Calculated properties

Compound	Space group	Case	Functional	Atomic volume [A^3/atom]	measured
cadmium mercury oxide CdHgO2	P4/mmm, #123	superlattice with a 1 + 1 repeat	PBEsol	14	CdHgO2 (C2/m): volume = 15.04 Å³/atom (diffraction)
Cd3S2Se2Zn	Pm, #6	-	WC	25	-